Computed values

When MoP (P-6m2) is measured, the volume is 14.35 Å³/atom (diffraction). According to PBEsol, hexagonal MoP (P-6m2, hexagonal) has a cell volume per atom of 14.2 Å³ per atom.

Experiment gives unstrained WO3 (P21/c) a volume of 13.24 Å³/atom (diffraction). At the MACE-MPA-0 (machine-learned potential) level, monoclinic WO3 (P21/c, monoclinic) (+2.4% (100) biaxial strain) shows a cell volume per atom of 14.9 Å³ per atom.

According to r2SCAN+rVV10, a sheet of HfSe2 (on the lattice of TiSe2) has an ionization energy of 5.27 eV.

When GaSb (zincblende, F-43m) is measured, the bulk modulus is 56 GPa. According to PET-OMat-S (machine-learned potential), 2H-GaSb has a bulk modulus K of 43 GPa.